| crystal | symmetry | system | method | remark | highest optical phonon frequency at Γ [cm^-1] | measured |
|---|---|---|---|---|---|---|
| BaCaPBr | R-3m | - | GGA-PBEsol | without LO-TO splitting | 257 | - |
| rhombohedral Zn<sub>2</sub>Cd<sub>2</sub>CaTe<sub>5</sub> | R3m | +0.75% axial strain in the [0001] direction | r²SCAN | without LO-TO splitting | 231 | - |
| PdSn2 | Fm-3m | +3% uniaxial strain along [001] | PET-OMAD-S (machine-learned potential) | without LO-TO splitting | 139 | - |
| L12 Au<sub>3</sub>Ni | Pm-3m | - | HSE12s | without LO-TO splitting | 167 | - |
| tetragonal SnZn<sub>3</sub>Te<sub>4</sub> | I-42m | - | HSE | without LO-TO splitting | 174 | - |
| MnP-type NiGe | - | +2% strain along [001], no Poisson relaxation | PET-OMAD-S (machine-learned potential) | without LO-TO splitting | 268 | - |
| delta′-NbN | - | - | GGA-PBEsol | without LO-TO splitting | 661 | - |
| SbTe5 | P2/m | +2% biaxial strain in the (001) plane | LDA | without LO-TO splitting | 142 | - |
| rhombohedral BaTiO3 | R3m | +0.8% biaxial strain in the (0001) plane | GGA-PBEsol | without LO-TO splitting | 514 | unstrained BaTiO3 (R3m): highest zone-centre phonon 522 cm⁻¹ (single crystal, Raman scattering) |
| tetragonal GeSi<sub>2</sub> | I-4m2 | - | GGA-PBEsol | without LO-TO splitting | 478 | - |
| cubic AlZnAuSc | F-43m | - | GGA-PBEsol | without LO-TO splitting | 241 | - |
| Au3VSe4 | P-43m | - | GGA-PBEsol | without LO-TO splitting | 282 | - |